Calculated properties

| Compound | Symmetry | measured | Functional | Calculated band gap [eV] |
|---|---|---|---|---|
| rhombohedral ZrSe2 | R-3m | ZrSe2 (P-3m1): band gap 1.12 eV (single crystal, optical absorption) | HSE06+D3(BJ) | 0.93 |